crystal	symmetry	functional	result	experiment
GaZnCa	P-6m2, no. 187	r2SCAN meta-GGA	quadrupole coupling size (Zn) 28.2 MHz; highest NQR line (Zn) 8.45 MHz; field gradient Vzz (Ga) 11.2 ×10²¹ V/m²; field gradient's asymmetry (Ga) 0.00; quadrupole coupling size (Ga) 46.3 MHz; highest NQR line (Ga) 23.1 MHz	-
SnAuMg<sub>2</sub>La	I4mm, no. 107	r2SCAN meta-GGA	quadrupole coupling size (Mg) 4.51 MHz; highest NQR line (Mg) 1.35 MHz; field gradient Vzz (Sn) 9.74 ×10²¹ V/m²; field gradient's asymmetry (Sn) 0.00	-
Ir<sub>6</sub>MoTa	P4/mmm, no. 123	r2SCAN meta-GGA	quadrupole coupling size (Mo) 0.147 MHz; highest NQR line (Mo) 0.044 MHz	-
BiZnBaF	P4/nmm, no. 129	r²SCAN+rVV10	quadrupole coupling size (Zn) 4.47 MHz; highest NQR line (Zn) 1.34 MHz; field gradient Vzz (Bi) -4.11 ×10²¹ V/m²; field gradient's asymmetry (Bi) 0.00; quadrupole coupling size (Bi) 42.0 MHz; highest NQR line (Bi) 7.00 MHz	-
Cu<sub>2</sub>AgKCl<sub>4</sub>	I222, no. 23	r²SCAN+rVV10	quadrupole coupling size (Cl) 15.4 MHz; highest NQR line (Cl) 8.67 MHz	-
Ti2MoP2	P4/mbm	r2SCAN meta-GGA	quadrupole coupling size (Mo) 0.745 MHz; highest NQR line (Mo) 0.224 MHz; field gradient Vzz (P) 4.62 ×10²¹ V/m²; field gradient's asymmetry (P) 0.12	-
MgLiPS<sub>4</sub>	I-4, no. 82	r2SCAN meta-GGA	quadrupole coupling size (Mg) 5.03 MHz; highest NQR line (Mg) 1.51 MHz; field gradient Vzz (P) 0.171 ×10²¹ V/m²; field gradient's asymmetry (P) 0.00; field gradient Vzz (S) 19.4 ×10²¹ V/m²; field gradient's asymmetry (S) 0.18	-
MnNa<sub>2</sub>Cl<sub>6</sub>	R-3, no. 148	r²SCAN+U+rVV10	quadrupole coupling size (Mn) 0.311 MHz; highest NQR line (Mn) 0.093 MHz; field gradient Vzz (Cl) 19.1 ×10²¹ V/m²; field gradient's asymmetry (Cl) 0.04; quadrupole coupling size (Cl) 37.6 MHz; highest NQR line (Cl) 18.8 MHz	-
rhombohedral GaLaO<sub>3</sub>	R-3c, no. 167	r2SCAN meta-GGA	quadrupole coupling size (Ga) 2.79 MHz; highest NQR line (Ga) 1.40 MHz; field gradient Vzz (O) 5.39 ×10²¹ V/m²; field gradient's asymmetry (O) 0.21; quadrupole coupling size (O) 3.34 MHz; highest NQR line (O) 0.993 MHz	GaLaO3 (Pnma): quadrupole coupling = 2 MHz (for Ga, for ⁶⁹Ga, by solid-state NMR, on a powder)
FrLiN<sub>2</sub>H<sub>4</sub>	P6<sub>2</sub>22, no. 180	r2SCAN meta-GGA	quadrupole coupling size (H) 0.269 MHz; highest NQR line (H) 0.210 MHz	-
MgBiF<sub>5</sub>	P2<sub>1</sub>/c, no. 14	r2SCAN meta-GGA	quadrupole coupling size (Mg) 5.36 MHz; highest NQR line (Mg) 1.53 MHz	-
SrLa2Se3	Immm	r²SCAN+rVV10	quadrupole coupling size (La) 3.74 MHz; highest NQR line (La) 0.746 MHz	-
NiNbB<sub>2</sub>	Pnma, no. 62	r2SCAN meta-GGA	quadrupole coupling size (Ni) 9.53 MHz; highest NQR line (Ni) 5.47 MHz	-
NaGaSi2O6	C2/c	r2SCAN meta-GGA	quadrupole coupling size (Ga) 3.99 MHz; highest NQR line (Ga) 2.00 MHz; field gradient Vzz (Si) -3.09 ×10²¹ V/m²; field gradient's asymmetry (Si) 0.18	-
CsTi(C<sub>2</sub>O<sub>4</sub>)<sub>2</sub>·5H<sub>2</sub>O	P2<sub>1</sub>/m, no. 11	r²SCAN+U+rVV10	quadrupole coupling size (Ti) 48.2 MHz; highest NQR line (Ti) 10.3 MHz	-
C<sub>5</sub>H<sub>7</sub>ClN<sub>2</sub>O<sub>3</sub>S	P2<sub>1</sub>/c, no. 14	r²SCAN+rVV10	quadrupole coupling size (Cl) 70.6 MHz; highest NQR line (Cl) 35.5 MHz	-